{"compound": "Ti3Rh5", "space_group": "P4/mmm, no. 123", "method": "DFT-HSE06", "volume [Å³ per atom]": 14, "observed": "Ti3Rh5 (Pbam): volume = 14.24 Å³/atom (diffraction)"}
{"compound": "K2CdSnS4", "space_group": "I-42m", "system": "at 1.5 GPa", "method": "DFT-PBEsol", "static dielectric constant": 9}
{"compound": "AgGa2Ge", "space_group": "P4/mmm", "method": "DFT-r2SCAN", "remark": "doubtful: it relaxed to a cell whose proportions differ from the given one's by over 8%", "bulk modulus [GPa]": 74}
{"compound": "YAgAl", "space_group": "P-62m, no. 189", "method": "LAK", "volume [Å³ per atom]": 22}
{"compound": "ordered Al0.25Ga0.75OF", "space_group": "P3m1, no. 156", "method": "r²SCAN+D3(BJ)", "remark": "without LO-TO splitting", "highest zone-center phonon frequency [cm⁻¹]": 726}
{"compound": "ordered Sc0.25In0.5Ga0.25N", "space_group": "Pmm2, no. 25", "method": "r²SCAN+D3(BJ)-ATM", "calculated band gap [eV]": 0.7}
{"compound": "Y2GaCu3O6", "space_group": "C2/m, no. 12", "method": "MACE-MPA-0 (machine-learned potential)", "shear modulus (Hill average) [GPa]": 36.81, "Young's modulus (Hill average) [GPa]": 99.83, "highest zone-centre vibration of the computed cell [cm⁻¹]": 635.0, "Poisson's ratio (Hill average)": 0.356, "longitudinal speed of sound in a polycrystal [km/s]": 5.635, "transverse speed of sound in a polycrystal [km/s]": 2.664}
{"compound": "wurtzite ZnS", "space_group": "P63mc", "system": "+2% biaxial strain in the (10-10) plane, other dimensions held", "method": "DFT-r2SCAN", "energy relative to the unstrained cell [meV/atom]": 8.344, "mean in-plane stress, positive in tension [GPa]": 3.451}